CsTcF6 [Fm-3m] / PBEsol / compression modulus: 11 GPa
wurtzite zinc sulfide [P63mc], strained +1.5% in shear between [0001] and [1-100] / SG4 / static k value: 9; vs measured: unstrained ZnS (F-43m): static permittivity 8.9 (300 K, oscillator fit to infrared reflectivity)
Al7NP6 [I-4m2] / PET-OMAD-S (machine-learned potential) / lowest zone-center optical phonon frequency (negative if imaginary): 76.72 cm-1
MgZrPbO5 [P-1] / PBEsol / mean atomic volume: 13 Å3/atom
MnNbAl [P63/mmc] / HSEsol / Debye temperature (elastic): 461.7 K
β-platinum dioxide [Pnnm], ε_[001] = -3%, uniaxial / SG4 (remark: without LO-TO splitting) / ω_max(Γ): 709 cm-1; vs measured: unstrained PtO2 (α, P-3m1): highest zone-centre phonon 560 cm⁻¹ (Eg, highest of Raman-active modes only, Raman scattering)
CsKScBiTe4 [P2/m] / PET-MAD-S 1.6 (machine-learned potential) / mean atomic volume: 37 Å3/atom
MgSiPAs [I212121] / PBEsol (remark: doubtful) / relative permittivity εr (electronic contribution, averaged over directions): 9.560 / average lattice thermal conductivity at 300 K: 11.01 W/m-K / directionally averaged lattice thermal conductivity at 300 K without isotope scattering: 11.13 W/m-K / orientationally averaged refractive index in the long-wavelength limit: 3.092